First-principles data

MgZr2Al3 (R-3m) / DFT-r2SCAN / dNN(Al–Al) 2.70 Å / dNN(Mg–Al) 2.70 Å / dNN(Zr–Al) 3.16 Å
Mg4NiZn (I4/mcm) / DFT-r2SCAN / cell volume per atom 18 Å³/atom
Ca2GdTaO6 (Pc) / DFT-r2SCAN / electron occupation of the 2p subshell per oxygen atom 5.1 / O 2p-band center vs. VBM (occupied states) -1.64 eV
Sr4Au2O (I4/mmm) / DFT-r2SCAN / absorptive part of the interband relative permittivity at 0.5 eV 37 / absorptive part of the interband relative permittivity at 0.75 eV 23 / absorptive part of the interband relative permittivity at 1 eV 21 / absorptive part of the interband relative permittivity at 1.25 eV 25 / absorptive part of the interband relative permittivity at 1.5 eV 12 / absorptive part of the interband relative permittivity at 2 eV 4.7
FeMoO4F (C2/c) / r2SCAN+U / stiffness matrix element C46 2.6 GPa
cubic rhenium trioxide / DFT-r2SCAN / unscreened Drude plasma energy 5.87 eV / lowest plasmon excitation energy 2.32 eV / transparency window width above the plasmon energy 0.68 eV / quasi-static Q_LSPR (−ε1/ε2) at 633 nm 6.4 / percentage of solar radiation absorbed by an opaque slab 29 % / VLT (10 nm film) 95 %; vs measured: plasma energy = 5.5 eV (by Drude analysis of optical data, on a bulk sample)
NiMo2Re2S8 (Imm2) / DFT-r2SCAN / me* 2.20 m_e
CuNi2GeO6 (R3) / DFT-HSE06 / max. abs. magnetic moment per Ni atom (within atomic spheres) 1.60 μ_B / max. abs. magnetic moment per Cu atom (within atomic spheres) 1.03 μ_B / max. abs. magnetic moment per O atom (within atomic spheres) 0.19 μ_B
Eu(H2SO4)2(HSO4)2 (P-1) / DFT-HSE06 / calculated minimum direct energy gap 3.75 eV
LaCe3Sm2N6 (C2/m) / DFT-HSE06 (remark: 4f levels left out) / calculated band gap Eg 0.0 eV
Li2Pd3Al (P-3m1) / DFT-r2SCAN / dNN(Li–Pd) 2.57 Å / dNN(Pd–Al) 2.57 Å
K2Sn(BO3)2 (R-3m), Mössbauer signal from 119Sn nuclei / DFT-r2SCAN / Sn isomer shift δ (vs. CaSnO3 or SnO2) -0.23 mm/s / Sn quadrupole splitting -0.21 mm/s / Sn-site Vzz 2.53 ×10²¹ V/m² / EFG asymmetry parameter η at the Sn site 0.00
NbV5Ru4 (P4/mmm) / DFT-r2SCAN / mean atoms-in-molecules (AIM) charge on Nb 0.01 e / mean atoms-in-molecules (AIM) charge on V 0.93 e / mean atoms-in-molecules (AIM) charge on Ru -1.16 e
ZrCo4Ag (F-43m) / DFT-r2SCAN / volume-specific absorption cross-section σ_abs/V of a small sphere in H₂O (400–700 nm) 15 μm²/μm³ / volume-specific absorption cross-section σ_abs/V of a small sphere in H₂O (700–1350 nm) 3.9 μm²/μm³
Ca2MgCu4 (I4/mcm) / DFT-r2SCAN / unsigned quadrupole coupling constant (QCC) of Mg 9.95 MHz / maximum magnesium nuclear quadrupole resonance (NQR) frequency 2.99 MHz / Cu-site Vzz 3.28 ×10²¹ V/m² / EFG asymmetry parameter η at the Cu site 0.67 / unsigned quadrupole coupling constant (QCC) of Cu 17.4 MHz / maximum copper nuclear quadrupole resonance (NQR) frequency 9.36 MHz
NbRuRhGe (I-4m2) / DFT-r2SCAN / Drude plasma frequency 2.91 eV / rms Fermi velocity ⟨v_F²⟩^(1/2) 4.11 ×10⁵ m/s / ρλ 27.2 ×10⁻¹⁶ Ω m² / lowest plasma frequency ωp 2.29 eV / plasma frequency along the direction where it is highest 3.86 eV / ρ0λ along the best axis 16.4 ×10⁻¹⁶ Ω m²